compound; symmetry; functional; intrinsic resistivity at 300 K [μΩ-cm]; experimental value
TiVC₂; R3̄m, no. 166; PBEsol; 22.3; -
Sc₃Ir₃Ge₂B; P6̄2m, no. 189; PBEsol; 23.9; -
Hf₂Zn; I4/mmm, no. 139; r²SCAN; 30.9; -
NdCd₆; P4/mmm, no. 123; r²SCAN; 54.2; -
SrCdIn; C2/m, no. 12; r²SCAN; 32.9; -
211 MAX phase Nb₂AlC; -; PBEsol; 16.2; resistivity 29 μΩ cm (300 K)
Ho₃N₂Se; P6₃/mmc, no. 194; r²SCAN; 25.1; -
Y₂MgAg₃; P3̄m1, no. 164; r²SCAN; 56.0; -
PrMgGa₃; Cmcm, no. 63; r²SCAN; 38.8; -
SmMg₂Ga₄; Immm, no. 71; r²SCAN; 24.9; -
TaNbN; P4/nmm, no. 129; r²SCAN; 22.9; -
SnAsTe₃; R3m, no. 160; PBEsol; 41.4; -
V3W5; P4/mmm; PBEsol; 4.5; -
Tb₂PbN; P6₃/mmc, no. 194; r²SCAN; 26.8; -
Sr₆RhPt; P3̄1c, no. 163; r²SCAN; 38.5; -
NiPd₃Si₄; P2₁/m, no. 11; r²SCAN; 16.7; -
La₃Ni₂B₂N₃; I4/mmm, no. 139; r²SCAN; 28.3; -
Zr₂InN; P6₃/mmc, no. 194; r²SCAN; 31.5; -
Sc5HfN4; C2/m; r²SCAN; 53.7; -
Nb₃SiC; Cmcm, no. 63; PBEsol; 35.1; -
CeMg2Si2-type BaPd₂As₂; -; PBEsol; 39.1; -
Ca2YO3; Immm; PBEsol; 18.6; -
Hf3CSb; Cmcm; r²SCAN; 37.2; -
HfTi₂N₃; Immm, no. 71; r²SCAN; 23.1; -